SrBi2O6 (P-31m) was studied in r2SCAN, where its atomic volume equals 16 A^3/atom. Experiment gives it a volume of 15.77 Å³/atom (diffraction).
Within r2SCAN, BaCaPd2O5 (R3) is found to have an atomic volume of 15 A^3/atom.
Within r2SCAN, Co3Sn7 (Im-3m) is found to have an atomic volume of 19 A^3/atom.
Within r²SCAN+rVV10, Bi2Sn2Te5 (P-3m1) is found to have an atomic volume of 34 A^3/atom.